Experimentally, unstrained IrO2 (rutile, P42/mnm) has a highest zone-centre phonon of 752 cm⁻¹ (A1g, highest of Raman-active modes only, Raman scattering).
Q: What does DFT-LDA give for rutile iridium dioxide (+1% uniaxial strain along [001]) (remark: without LO-TO splitting)?
A: The top zone-centre optical mode is 790 cm-1.

Q: What does r2SCAN meta-GGA give for Cr₂MoCN₂ (Amm2) (at 4 GPa)?
A: The density of states at the Fermi level is 0.555 states/eV per atom.

When MgZnO2 (alloy, P63mc) is measured, the band gap is 4.5 eV (film).
Task: estimate the DFT-LDA result for MgZnO₂ (P4̄m2) (+1% biaxial strain in the (001) plane).
Answer: theoretical E_g^dir 2.128 eV

Q: What does MACE-MPA-0+D3(BJ) (machine-learned potential) give for andalusite (Al₂SiO₅) (+3% uniaxial strain along [001])?
A: The energy relative to the unstrained structure is 7.834 meV/atom and the uniaxial stress (tension positive) is 7.660 GPa.

Task: estimate the DFT (PBEsol) result for Cd₆SSe₂Te₃ (P3m1).
Answer: formation enthalpy -0.46 eV/atom

Task: estimate the DFT-LDA result for InB₂N₃ (Fmm2).
Answer: formation enthalpy -0.99 eV/atom

Task: estimate the DFT (PBEsol) result for a two-dimensional (2D) nanosheet of molybdenum(IV) selenide (MoSe₂) (-1% biaxial strain in its plane).
Answer: lowest zone-center optical phonon frequency (negative if imaginary) 168.4 cm-1

Task: estimate the rigid-ion Morse (force field) result for t-zirconium oxide (-2.25% uniaxial strain along [110], other dimensions held) (remark: doubtful).
Answer: energy relative to the unstrained structure 12.18 meV/atom and uniaxial stress (tension positive) -16.06 GPa

Task: estimate the MS2 result for WHfS₄ (P6̄m2) (remark: doubtful: it includes the strain energy of another functional's geometry).
Answer: formation enthalpy -1.05 eV/atom

Task: estimate the r2SCAN meta-GGA result for InAlO3 (Pm-3m) (at 6 GPa).
Answer: mean density of states in a window of roughly ±0.2 eV centred on E_F 0.167 states/eV per atom

In the lab, unstrained Si (Fd-3m) shows a volume of 20.02 Å³/atom (298 K, diffraction).
Q: What does DFT (PBEsol) give for open-framework elemental silicon (Si24) (-1.5% biaxial strain in the (100) plane)?
A: The average volume per atom is 21.1 Å3/atom.

Task: estimate the DFT (PBE) result for a two-dimensional (2D) nanosheet of NbSnS₄.
Answer: mean density of states in a window of roughly ±0.2 eV centred on E_F 0.435 states/eV per atom

Q: What does PBE+D3(BJ) give for HfZrS2Se2 (Pm) (+2.4% uniaxial strain along [010], other dimensions held)?
A: The mean nearest-neighbor separation is 2.585 Å, the shortest bond length from Zr to its first coordination sphere is 2.555 Å and the maximum distance from Zr to its first-shell neighbors is 2.707 Å.

Q: What does DFT (PBE) give for Tl₃BiSbCl₉ (P3m1)?
A: The conduction-band effective mass is 0.97 m₀.

Measurements on NdAuAl4Ge2 (R-3m) find a = 4.226, c = 31.359 Å (rhombohedral, triangular Nd layers, single crystal, hexagonal setting, X-ray diffraction).
Task: estimate the DFT (PBE) result for NdAuAl₄Ge₂ (R3̄m).
Answer: a 4.249 Å, c-axis length 31.98 Å, volumetric mass density 5.921 g/cc, mean nearest-neighbor separation 2.656 Å, shortest bond length from Nd to its first coordination sphere 3.071 Å and maximum distance from Nd to its first-shell neighbors 3.071 Å

Task: estimate the r2SCAN meta-GGA result for In₂Al₄NP₅ (Cm) (-0.75% uniaxial strain along [100]).
Answer: theoretical E_g^dir 0.353 eV

Task: estimate the GW (G0W0 from PBE) result for Tl₂TeCl₆ (Fm3̄m).
Answer: theoretical E_g^dir 3.646 eV

Task: estimate the PBE+D3(BJ) result for W₄S₅Se₃ (P3m1) (-3% biaxial strain in the (0001) plane, other dimensions held).
Answer: conduction-band effective mass 0.50 m₀

Q: What does PBE+D3(BJ) give for YMoSe3 (P3m1)?
A: The a is 3.946 Å, the c-axis length is 9.524 Å, the volumetric mass density is 5.454 g/cc, the mean nearest-neighbor separation is 2.555 Å, the shortest bond length from Mo to its first coordination sphere is 2.423 Å and the maximum distance from Mo to its first-shell neighbors is 2.459 Å.

Task: estimate the r2SCAN meta-GGA result for TiMo (Pm3̄m).
Answer: average volume per atom 15.7 Å3/atom

Experimentally, Mg2Ge (Fm-3m) has a Debye temperature of 488 K (calorimetric, specific heat).
Task: estimate the r2SCAN meta-GGA result for antifluorite dimagnesium germanide (Fm3̄m).
Answer: Poisson's ratio (Voigt–Reuss–Hill average) 0.158, polycrystalline longitudinal sound velocity 6.274 km s⁻¹, isotropic aggregate V_S 3.998 km s⁻¹ and Debye temperature Θ_D from the average sound velocity 471.4 K

Task: estimate the MS2 result for a sheet of FeBi2Se4.
Answer: mean density of states in a window of roughly ±0.2 eV centred on E_F 0.396 states/eV per atom, spin polarization near E_F -73.34 % and highest spin magnetic moment among all atomic sites 3.263 Bohr magnetons

Q: What does HSE06 hybrid DFT give for In₄Al₂P₃Sb₃ (Cm) (+3% biaxial strain in the (001) plane) (remark: doubtful: the step to a band edge, which was taken from another method's bands, may not hold here)?
A: The theoretical energy gap is 0.00 eV.

Q: What does DFT (PBEsol) give for RuAg (Cmmm) (at 9 GPa)?
A: The net spin moment is 0.18 μB per atom.

Q: What does SevenNet-0 (machine-learned potential) give for Cd₃ZnSe₂Te₂ (P3m1) (-4.5% uniaxial strain along [0001]) (remark: without LO-TO splitting)?
A: The top zone-centre optical mode is 202 cm-1.

Q: What does DFT (PBEsol) give for rutile-type cobalt difluoride (-0.8% biaxial strain in the (001) plane)?
A: The relative change in the (001) interplanar spacing is 0.748 %.

Q: What does SevenNet-0 (machine-learned potential) give for W2MoCrN4 (P-3m1) (-3% uniaxial strain along [0001])?
A: The energy relative to the unstrained structure is 15.02 meV/atom and the uniaxial stress (tension positive) is -14.58 GPa.

Q: What does DFT (PBEsol) give for Ga₂AsCl (Pmn2₁) (-1% biaxial strain in the (001) plane)?
A: The harmonic mean of the directional hole effective masses is 0.801 m₀, the energy relative to the unstrained structure is 0.793 meV/atom and the mean in-plane stress σ_∥ (positive = tensile) is -0.397 GPa.

Task: estimate the DFT (PBEsol) result for VNb2TaSe8 (Cmmm).
Answer: mean density of states in a window of roughly ±0.4 eV centred on E_F 0.639 states/eV per atom, spin polarization near E_F 14.10 % and highest spin magnetic moment among all atomic sites 1.247 Bohr magnetons

Task: estimate the DFT (PBEsol) result for SnSi₅Ge₆ (C2) (+3% uniaxial strain along [010]).
Answer: a 12.51 Å, unit cell dimension b 5.812 Å, c-axis length 7.917 Å, volumetric mass density 4.226 g/cc, mean nearest-neighbor separation 2.430 Å and shortest bond length from Sn to its first coordination sphere 2.600 Å

Task: estimate the PET-OMat-S (machine-learned potential) result for Fe2Ag3Cu2Ga (Pmmm) (remark: without LO-TO splitting).
Answer: top zone-centre optical mode 212 cm-1

Q: What does DFT (PBE) give for HfGeSi (Fdd2)?
A: The formation enthalpy is -0.45 eV/atom.